At the r²SCAN level, triclinic BiNbO4 [P-1, no. 2] (+0.5% isotropic strain within the (010) plane) shows a conduction-band effective mass of 1.10 m_0.
According to MACE-MPA-0 (machine-learned potential), trigonal Cd3Hg5S4Se4 [P3m1, no. 156] has a K0 of 43 GPa.
According to r²SCAN, orthorhombic Ti2Ni3 [Cmcm, no. 63] (+1% [100] uniaxial strain) has a cell length a of 13.40 Å, a cell length b of 4.406 Å, a cell parameter along the c axis of 4.298 Å, a density of 7.115 g/cm3, a mean distance to the closest neighbouring atom of 2.450 Å and a d_min(Ni–first shell) of 2.423 Å.
According to LDA, triclinic C36H30Te6 [P-1, no. 2] (remark: doubtful) has a conduction-band effective mass of 2.86 m_0.
According to OFR2, cubic MnF3 [Pm-3m, no. 221] (ferromagnetic) has a net spin moment of 1.00 μ_B/atom.
At the EAM (force field) level, trigonal CoNi3Cu2 [P3m1, no. 156] shows a lowest optical-branch frequency at the BZ center (negative for an imaginary mode) of 65.80 cm⁻¹.
At the rMS-RPBEl level, monoclinic Sn5PbSe8 [C2/m, no. 12] shows a calculated energy gap of 0.00 eV.
At the r2SCAN+rVV10 level, PbHgS2 [P21/m] shows a formation energy of -0.37 eV atom⁻¹.
According to HSE06, orthorhombic AlVO4 [Cmcm, no. 63] has a calculated smallest direct gap of 4.835 eV and a hole eff. mass (directional harmonic avg.) of 1.844 m_0.
According to SevenNet-0 (machine-learned potential), tetragonal CaCoAuSi2 [I-4m2, no. 119] has a formation energy of -0.46 eV atom⁻¹.
According to HSE06, tetragonal Pt5PbGe [P4/mmm, no. 123] has a formation energy of -0.41 eV atom⁻¹.
At the r²SCAN level, rhombohedral perovskite BiAlO3 (+2.4% [11-20] uniaxial strain) shows a strain energy of 4.066 meV atom⁻¹ and a σ_uniaxial (tensile > 0) of 5.144 GPa.
At the r²SCAN level, trigonal ZnSbAs [P3m1, no. 156] (-1.5% isotropic strain within the (0001) plane) shows a mean density of states in a window of roughly ±0.2 eV centred on EF of 0.347 states/eV per atom, a Fermi-surface average of vF of 9.860 10⁵ m/s, a strain energy of 3.612 meV atom⁻¹ and a mean biaxial stress (tension positive) of -1.755 GPa.
At the PET-OMat-S+D3(BJ) (machine-learned potential) level, ZnN3 [P21/c] shows a V/N of 13.4 Å³/atom.
According to r2SCAN+D3(BJ), CH4N2O [P21212] (at 0.5 GPa) (remark: without LO-TO splitting) has a top zone-centre optical mode of 3613 cm⁻¹.
According to LDA+U, cubic Cs2NaInF6 [Fm-3m, no. 225] has a V/N of 16.2 Å³/atom. Experiment gives Cs2NaInF6 (Fm-3m) a volume of 17.65 Å³/atom (diffraction).
At the r2SCAN+rVV10 level, monoclinic W4S2Te3Se3 [Pm, no. 6] shows a cell length a of 5.801 Å, a cell length b of 3.352 Å, a cell parameter along the c axis of 13.43 Å, a density of 9.025 g/cm3, a mean distance to the closest neighbouring atom of 2.520 Å and a β angle of the conventional unit cell of 90.62 deg.
According to PBEsol, orthorhombic AgCuNiSn [Pmmm, no. 47] has a formation energy of -0.01 eV atom⁻¹.
At the TASK level, rhombohedral Sb4SSe3Te2 [R3m, no. 160] shows a conduction-band effective mass of 0.21 m_0.
According to PBEsol, Au2InGaTe4 [I-42m] (remark: without LO-TO splitting) has a top zone-centre optical mode of 200 cm⁻¹.
According to rVV10, triclinic C23H12F3NO6Te4 [P-1, no. 2] has a V/N of 12.6 Å³/atom.
According to HSE06, monoclinic Cr5NiSe8 [P2/m, no. 10] (in the Cr5NiS8 lattice) (remark: doubtful) has a net spin moment of 1.00 μ_B/atom.
At the r2SCAN+SOC level, Ti3Sn [Pm-3m] (-0.8% biaxial strain in the (001) plane) shows a strain energy of 0.731 meV atom⁻¹ and a mean biaxial stress (tension positive) of -0.730 GPa.
According to PBEsol, orthorhombic Cd3SnSe3Te [Amm2, no. 38] has a K0 of 63 GPa.